Calculated properties

| Crystal | Symmetry | System | experiment | Method | Remark | Calculated band gap [eV] |
|---|---|---|---|---|---|---|
| AuLa₂Sc | P4mm | - | - | GGA-PBEsol | - | 0.00 |
| Sr₂Y | R-3m | - | - | HSE | - | 0.00 |
| TaPt | Pmma | +2% uniaxial strain along [001] | unstrained TaPt (phase not stated): band gap = 0 eV (a metal, no gap) | HSE | - | 0.00 |
| ClCs₂ORb | P4/mbm | - | - | RS-DDH | - | 2.82 |
| B₂MgS₃Se | Cm | (100) in-plane biaxial strain of +1.5% | - | HSE | - | 2.80 |
| HfO₆SbY | P312 | - | - | DD-r2SCANH+SOC | - | 6.40 |
| CaO₇Si₂Zr | C2 | - | - | r²SCAN | - | 5.36 |
| BiBrCaS₂ | C2/m | (010) in-plane biaxial strain of +3% | - | GW (G0W0 from PBE) | - | 3.10 |
| CsS₃Si | P-1 | under uniaxial strain of +1.5% in the [100] direction | - | GGA-PBEsol | - | 2.20 |
| InGaAlAs3 | Cc | - | - | r²SCAN | - | 1.12 |
| scheelite O₄ScV | - | (001) in-plane biaxial strain of +1.5%, no out-of-plane cell relaxation | unstrained O4ScV (I41/amd): optical gap = 3.49 eV (77 K, lowest band of the luminescence excitation spectrum) | DFT-LDA | - | 2.33 |
| CaNiOS | Cmc21 | - | - | PBEsol+DMFT | - | 0.00 |
| Ru3Si | Fm-3m | - | - | HSE | - | 0.00 |
| LaZrNi2Ge2 | P-3m1 | - | - | r²SCAN | - | 0.00 |
| ordered Hf₀.₂₅Zr₀.₇₅Br₂ | R3m | at the lattice parameters of HfZr₃Cl₈ | - | DD-PBE0 | - | 0.83 |
| CdHg5Te6 | P31m | - | - | r2SCAN0 | doubtful: the k-mesh, or the interpolation on it, may be too coarse | 1.11 |
| C₂CsPtRb | P3m1 | - | - | evGW0@r2SCAN | - | 1.88 |
| Nb₂O₈W | Cm | - | - | HSE | - | 3.09 |
| CaBiAsO6 | P312 | -0.5% biaxial strain in the (11-20) plane | - | GGA-PBEsol | - | 1.69 |
| AlBrS | C2/m | - | - | HSE06+D3(BJ) | - | 4.31 |
| BiNbO₄ | P2/c | - | BiNbO4 (phase not stated): band gap = 2.6 eV | DFT-LDA | - | 2.20 |
| LaH2I | P-3m1 | +3.6% shear strain between [11-20] and [0001] | - | vdW-DF3-opt2 | - | 2.11 |
| cubic O₂Sn | Pa-3 | under uniaxial strain of +1% in the [111] direction | unstrained O2Sn (rutile, P42/mnm): band gap = 3.7 eV (0 K) | DD-RSH-CAM | - | 3.68 |
| AgInS₄Zn₂ | I-42m | - | Ag0.5In0.5ZnS2 (alloy): optical gap = 1.95 eV (solid solution of ZnS and AgInS2) | HSE | - | 2.20 |